Computed values

Q: What does SevenNet-0 (machine-learned potential) give for CrFe2Al [F-43m]?
A: The formation energy is -0.15 eV per atom.

Q: What does PBEsol give for Ga4TiO8 [C2/m] (pressurized to 2 GPa)?
A: The electron effective mass is 0.85 electron masses.

Task: estimate the SevenNet-0 (machine-learned potential) result for rock-salt ScSb [Fm-3m].
Answer: longitudinal speed of sound in a polycrystal 3.631 km/s, transverse speed of sound in a polycrystal 1.562 km/s and elastic Debye temperature 177.7 K

Task: estimate the HSE06 result for Ag2Cu5 [I4/mmm].
Answer: formation energy 0.04 eV per atom

Task: estimate the HSE06+D3(BJ) result for C6H4IN3 [Fdd2].
Answer: electron effective mass 1.80 electron masses

Q: What does PBEsol+SOC give for Hf4Ru3Co [Pmmm]?
A: The density of states within about 0.2 eV of the Fermi level is 0.538 states/eV per atom, the largest spin moment on one atom is 0.569 μB and the largest orbital moment on one atom, in size is 0.041 μB.

Q: What does HSE06 give for Rb2CsYF6 [Fm-3m]?
A: The calculated smallest direct gap is 7.315 eV.

Task: estimate the DD-RSH-CAM result for SrMnF6 [P312] (at the lattice parameters of CaMnF6).
Answer: calculated band gap 9.21 eV

Task: estimate the WC result for LaMnGe [P4/nmm].
Answer: density of states within about 0.2 eV of the Fermi level 0.813 states/eV per atom, spin polarisation near the Fermi level -71.45 % and largest spin moment on one atom 1.936 μB
In experiments on LaMnGe (P4/nmm), the ordered moment is 2.41 μB (for Mn, 280 K, neutron powder diffraction).

Q: What does SG4 give for Ti3Ru2Cu [P4/mmm] (under uniaxial strain of +0.8% in the [001] direction)?
A: The density of states within about 0.2 eV of the Fermi level is 0.701 states/eV per atom, the energy relative to the unstrained cell is 0.368 meV/atom and the uniaxial stress, positive in tension is 1.366 GPa.

Task: estimate the LDA result for SrRuCoO6 [P312].
Answer: largest spin moment on one atom 0.000 μB

Task: estimate the LDA result for FeNi [Pmma].
Answer: orbital moment of the most magnetic element 0.054 μB

Q: What does HSE12 give for MgBe3Ge4P8 [C2] ((001) in-plane biaxial strain of -1.5%)?
A: The calculated smallest direct gap is 1.853 eV.

Task: estimate the GFN1-xTB (tight binding) result for 1T-niobium disulphide.
Answer: density of states within about 0.2 eV of the Fermi level 1.105 states/eV per atom and mean Fermi velocity 2.083 10⁵ m/s

Q: What does QSGW give for CdZrSi2O7 [C2]?
A: The calculated smallest direct gap is 7.357 eV and the median energy of the optical transitions is 14.16 eV.

Q: What does HSE06 give for C40 tantalum disilicide (under uniaxial strain of +1% in the [11-20] direction)?
A: The density of states within about 0.2 eV of the Fermi level is 0.251 states/eV per atom.